Computed values

LDA gives cubic TaAl [P2₁3, cubic] (with the lattice vectors of TaSi) a D(E) averaged from about 0.2 eV below to about 0.2 eV above E_F of 0.726 states/eV per atom. GGA-PBEsol predicts that rhombohedral YNi₂Ge [R-3m, rhombohedral] has an E_f of -0.61 eV per atom. GGA-PBEsol gives Ga2S3 [Imm2] (+0.5% biaxial strain in the (001) plane) a mean atomic volume of 21.3 Å³/atom. As measured, unstrained Ga2S3 (Cc) has a volume of 21.34 Å³/atom (294 K, diffraction). SCAN predicts that trigonal Ti₄V₂CN₅ [P3m1, trigonal] (remark: doubtful: it includes the strain energy of another functional's geometry) has an E_f of -1.46 eV per atom. rev-vdW-DF2 gives tetragonal Zn₄As₂IBr [I-4, tetragonal] an electron effective mass m* of 0.10 m_0. PET-MAD-S 1.6 (machine-learned potential) gives rhombohedral Ba₂AuN [R3m, rhombohedral] a lowest optical phonon frequency at Γ (imaginary shown as negative) of 44.28 cm^-1. r²SCAN+D3(BJ) predicts that BeS [P-3m1] has a lowest optical phonon frequency at Γ (imaginary shown as negative) of 171.2 cm^-1, a mean κ_lat (T = 300 K) of 68.27 W/m-K, an in-plane (⊥ c) lattice thermal conductivity at 300 K of 100.5 W/m-K and a Tr(κ_L)/3 at 300 K with zero isotopic mass variance of 70.00 W/m-K. HSE predicts that KCdP [P63/mmc] (remark: without LO-TO splitting) has an ω_max(Γ) of 278 cm^-1. PET-MAD-S 1.6+D3(BJ) (machine-learned potential) gives orthorhombic Mg₂TaN₃ [Cmc2₁, orthorhombic] a relative total energy (C2/c phase taken as zero) of 67.85 meV per atom. HSE predicts that orthorhombic AlBP₂ [Pmn2₁, orthorhombic] has an E_f of -0.36 eV per atom. HISS gives MnGe [P6/mmm] (on the lattice of MnSn) a computed energy gap of 0.00 eV. Experimentally, unstrained MnGe (P213) has a band gap of 0 eV (a metal, no gap). PET-MAD-S 1.6 (machine-learned potential) predicts that monoclinic BaSr₅SPo₃Te₂ [Cm, monoclinic] has a bulk modulus of 35 GPa.